First-principles data

PBE gives Si-site vanadium (next to 2 Si and 2 Sn) in Si2GeSn (space group #25) (in-plane biaxial strain of -2.4%, (001)-oriented ({001} in the tetragonal setting), 1 of 16 sites doped) a length of lattice vector a of 3.997 angstrom, a length of lattice vector b of 4.023 angstrom, a unit cell dimension c of 6.026 angstrom, an average bond length at the dopant site (4 nearest neighbors) of 2.543 angstrom and a change in average atomic volume of 0.950 %.
PBE gives BaCaRu2O6 (space group #225) a heat of formation of -1.69 eV atom⁻¹.
PET-MAD-S 1.6 (machine-learned potential) gives the Vac_Nb (q = 0) defect (next to 6 Se) in Nb2W2S3Se5 (space group #156) (36-atom supercell, referenced to the pure elements) (remark: doubtful: it includes the strain energy of another functional's geometry) an E_f of 4.55 eV.
PBEsol gives Si4Ge3C (space group #111) (biaxially strained by -3% in the (001) plane) a length of lattice vector a of 5.085 angstrom and a unit cell dimension c of 5.355 angstrom.
PBE0@PBE gives the Te_S defect (site 3 of 3) in W2S3Se (space group #156) (on 1 of 12 sublattice sites) a calculated widest gap in the density of states around E_F of 1.853 eV and a calculated ε(lowest unoccupied) − ε(highest occupied) of 1.853 eV.
Measurements on bulk SnO2 (P42/mnm) find a band gap of 3.47 eV (298 K). PBEsol predicts that the (1 0 0) facet of rutile SnO2 (space group #136) (4.8 Å thin film) has a calculated direct band gap of 1.851 eV.
revPBE predicts that the (11-20) facet of Al4P2AsSb (space group #160) (4.1 Å thin film) (remark: doubtful: it includes the strain energy of another functional's geometry) has a specific surface energy of 0.49 J/m².
As measured, Ti (P63/mmc) has a plasma energy of 2.52 eV (Drude fit by eye to infrared optical constants). PBE predicts that Ti (space group #225) has an average DOS within approximately ±0.4 eV of the Fermi level of 1.704 states/eV per atom, a Drude ħω_p (rms average over x, y and z) of 5.779 eV and a product of resistivity and electron mean free path, averaged over directions of 5.483 10⁻¹⁶ Ω m².
PBEsol gives the Si_As defect in Mg2AsCl (space group #156) ((0001) biaxial strain ε_∥ = -1.2% (ordered-cell indexing), 1 of 9 sublattice sites) (remark: doubtful) a substitution energy E_sub of 2.32 eV.
MACE-MPA-0 (machine-learned potential) gives the (0 1 0) facet of MgCdZn4O6 (space group #8) (10.0 Å thin film) a specific surface energy of 0.85 J/m².
PBE predicts that the (11-20) facet of Si2CGe (space group #160) (7.1 Å thin film) has a work function Φ of 4.67 eV.
As measured, ZrO2 (tetragonal, P42/nmc) has a mean surface energy of 0.9 J/m² (nanostructure, surface enthalpy, nanocrystalline samples, area from XRD crystallite size, oxide melt solution calorimetry). r²SCAN gives the (1 0 0) facet of tetragonal ZrO2 (14.3 Å thin film) (remark: doubtful: the cells may differ in a second way, such as a distortion that only some of them made, so their differences needn't come from the stated change) a specific surface energy of 1.30 J/m².
PBEsol predicts that In2Ga3AlAs6 (space group #8) has an avg. distance from As to its 4 NNs of 2.515 angstrom.
As measured, FeAl (Pm-3m) has a formation enthalpy of -50 kJ/mol (thermochemical measurement). LDA predicts that B2 FeAl (remark: doubtful: it includes the strain energy of another functional's geometry) has a heat of formation of -0.39 eV atom⁻¹.
r²SCAN gives Ga substituting for Si (site 5 of 5) in Si5C3Ge2 (space group Cm) (20% Ga) (remark: doubtful) an average distance from the impurity site to its closest neighbour of 1.995 angstrom.
r²SCAN predicts that the (110) surface of BN (space group F-43m) (5.1 Å film) has a specific surface energy of 2.85 J/m².
PBEsol predicts that In3P2As (space group #6) has a heat of formation of -0.20 eV atom⁻¹.
r²SCAN gives Laves phase CsBi2 (space group Fd-3m) (remark: doubtful) an average DOS within approximately ±0.4 eV of the Fermi level of 0.331 states/eV per atom.
PBEsol gives LaY3Al4O12 (space group #229) a mean atomic volume of 10.2 Å^3/atom.
B3LYP gives Pb2ZrTiO6 (space group I4mm) a calculated widest gap in the density of states around E_F of 3.873 eV and a calculated ε(lowest unoccupied) − ε(highest occupied) of 3.873 eV.
LDA predicts that a neutral Si vacancy (site 6 of 7) in SnGe4Si7 (space group P1) (24-atom cell, from the pure elements) (remark: doubtful: it includes the strain energy of another functional's geometry) has an E_f of 1.82 eV.
r²SCAN gives the (11-20) facet of TaSiC2 (space group #160) (4.8 Å thin film) a work function Φ of 4.44 eV.
PBEsol predicts that the (1 1 0) facet of MnCo3 (space group #123) (7.9 Å thin film) has a mean nearest-neighbor separation of 2.368 angstrom, a z_max − z_min of the slab's atomic positions of 6.194 angstrom and a minimum atomic pair distance r_min of 2.330 angstrom.
Experimentally, CaCo2As2 (I4/mmm) has an ordered moment of 0.37 μB (for Co, 10 K, saturation magnetisation). LDA predicts that CaCo2As2 (space group #139) has an average DOS within approximately ±0.2 eV of the Fermi level of 0.661 states/eV per atom, a degree of spin polarisation around E_F of 11.34 % and a highest spin moment of any atom of 0.606 μB.